DFT results

| Compound | Space group | Case | Method | Remark | Result | experiment |
|---|---|---|---|---|---|---|
| Si7Ge | P-43m, #215 | Va(Ge)^0 defect, 32-atom supercell, Ge-rich conditions | PBE | - | E_f 3.64 eV | - |
| LuAlGa2O6 (lutetium aluminum gallium oxide) | Cm, #8 | - | PBE | - | electron effective mass m* 0.32 m0 | - |
| tricobalt tetrasulfide (Co3S4) | I4_1/amd, #141 | Al(Co) defect (6-fold site), site fraction 1/12 | r²SCAN | - | a-axis length 6.607 Å; cell parameter along the c axis 9.269 Å; average bond length at the dopant site (6 nearest neighbors) 2.356 Å; relative change in mean atomic volume 2.180 % | - |
| W2S5O | I4/mmm, #139 | - | r²SCAN | - | average volume per atom 22.9 Å^3/atom | - |
| NaLiPtH4 | I-4m2 | - | r²SCAN | - | VRH shear modulus G 13.79 GPa; Hill-averaged Young's modulus 35.85 GPa; highest Γ-point phonon frequency of the simulation cell 2122 cm^-1; ΔH_mix relative to Na2PtH4 (I4/mmm) and Li2PtH4 (I4/mmm) 21.29 meV/atom; Hill-averaged Poisson ratio 0.300; longitudinal wave velocity of the polycrystalline aggregate 3.165 km s⁻¹ | - |
| TiMoN (titanium molybdenum nitride) | I-4m2, #119 | (100) surface, film 4.2 angstroms in thickness | LDA | - | DOS near EF (about ±0.2 eV) 0.732 states/eV per atom | - |
| Au2O3 | Fdd2 | (010) surface, 9.7 Å film | PBEsol | doubtful: it includes the strain energy of another functional's geometry | γ_surf 1.52 J/m2 | - |
| InSb3Te6 | Cm | sheet, 2 layers | LDA | doubtful | ionisation energy 4.92 eV | - |
| wurtzite magnesium telluride | - | P(Te) defect, site fraction 1/18 | PBE | doubtful | net spin magnetic moment per cell 0.001 μ_B; largest single-site spin moment (m_max) 0.000 μ_B | - |
| Ti2N2ClBr | - | ultrathin sheet | PBE | - | a-axis length 3.326 Å; unit-cell edge length b 3.956 Å; out-of-plane distance between the outermost atoms 5.367 Å | - |
| zinc-blende ZnS | - | In(Zn) defect, site fraction 1/16 | PBE+D3(BJ) | - | calculated largest Eg near the Fermi energy 1.631 eV; calculated HOMO-LUMO gap 0.000 eV | undoped ZnS (zinc blende, F-43m): band gap = 3.7 eV |
| SnGe2O6 | C2/c, #15 | Bi(Sn) defect, site fraction 1/4 | r²SCAN | - | a-axis length 10.06 Å; unit-cell edge length b 9.152 Å; cell parameter along the c axis 5.604 Å; average bond length at the dopant site (6 nearest neighbors) 2.247 Å; relative change in mean atomic volume 1.788 % | - |
| germanium phosphide (GeP) | C2/m, #12 | ultrathin sheet, 2-layer-thick film | PBE+D3 | - | directionally averaged hole effective mass (harmonic mean) 0.381 m0 | - |
| Sc2ZrAs2Se2 | Pmmm | neutral Sc-on-Se antisite (next to 2 Sc and 2 Zr), 28-atom cell | LDA | - | mean outward relaxation of the nearest neighbours around the defect 0.101 Å; max. displacement of host atoms 0.160 Å | - |
| Li-Ag-Sn compound Li2AgSn | F-43m, #216 | Au(Ag) defect, site fraction 1/8 | PW91 | - | DOS near EF (about ±0.4 eV) 0.254 states/eV per atom | - |
| hcp cadmium | - | - | MACE-MPA-0 (machine-learned potential) | - | average volume per atom 23.0 Å^3/atom | volume = 21.59 Å³/atom (diffraction) |
| (010) Ga3As2Sb surface | Imm2, #44 | film 18.6 angstroms in thickness | PBEsol | - | ionisation energy 4.54 eV | - |
| Sr2Ni2SiGe | Pmm2, #25 | - | PBEsol | - | DOS near EF (about ±0.4 eV) 0.814 states/eV per atom | - |
| Ti2NbN3 (titanium niobium nitride) | Immm, #71 | (010) surface, film 6.5 angstroms in thickness | PBEsol | - | calculated bandgap 0.00 eV | - |
| (110) C11b Ti2Pd surface | - | film 8.8 angstroms in thickness | PBE | - | average nearest-neighbor distance 2.692 Å; z_max − z_min of the slab's atomic positions 6.588 Å; min. internuclear distance 2.678 Å | - |
| Nb-W compound Nb2W3 | C2/m, #12 | (110) surface, film 8.5 angstroms in thickness | AM05 | doubtful: it includes the strain energy of another functional's geometry | γ_surf 3.58 J/m2 | - |
| Pd3Ag | I4/mmm | (100) surface, 5.8 Å film | r²SCAN | - | workfunction 4.93 eV | - |
| MgH4ZnO4 | - | neutral H vacancy (site 1 of 2) in a sheet, 20-atom cell, from the pure elements | PBE | - | E_f 2.73 eV | - |
| hafnium carbide (HfC) | I4/mmm, #139 | Sc(Hf) defect, biaxial ε∥ = +0.5% on (001), 25% Sc | PBEsol | - | DOS near EF (about ±0.4 eV) 0.266 states/eV per atom | - |
| Sn2S3Se | Ima2, #46 | As(Se) defect, site fraction 1/4 | PBEsol | doubtful: it includes the strain energy of another functional's geometry | energy of substitution 1.65 eV | - |
| WMoTe4 (tungsten molybdenum telluride) | Pmma, #51 | - | LDA | without LO-TO splitting | highest phonon wavenumber at q = 0 (without LO–TO splitting) 284 cm^-1 | - |
| W3Mo2N5 | Cm | - | r²SCAN | - | a-axis length 7.564 Å; unit-cell edge length b 2.859 Å; cell parameter along the c axis 9.958 Å; angle between the a and c axes of the conventional cell 109.3 ° | - |
| stannite-type CZTS | - | In(Zn) defect, site fraction 1/4 | LDA | doubtful: it includes the strain energy of another functional's geometry | energy of substitution 1.09 eV | - |
| strontium hafnate (SrHfO3) | Pnma, #62 | - | SevenNet-l3i5 (machine-learned potential) | - | E_f -3.40 eV atom⁻¹ | formation enthalpy = -3.6969 eV/atom (298 K) |
| Li-Ag compound LiAg | P4/mmm, #123 | - | PBEsol | - | mass per unit volume 6.291 g cm⁻³; average nearest-neighbor distance 2.700 Å; mean nearest-neighbour (NN) distance of lithium for a coordination number of 12 2.836 Å; mean nearest-neighbour (NN) distance of silver for a coordination number of 12 2.836 Å | LiAg (CsCl type, Pm-3m): density = 5.99 g/cm³ |
| SnMoS4 (tin molybdenum sulfide) | P-6m2, #187 | P(S) defect (next to 3 Mo), site fraction 1/16 | PBE+D3(BJ) | doubtful | net spin magnetic moment per cell 0.105 μ_B; largest single-site spin moment (m_max) 0.017 μ_B | - |
| Hf2TiSnO8 | Immm | - | SevenNet-0+D3(BJ) (machine-learned potential) | - | average volume per atom 12.0 Å^3/atom | - |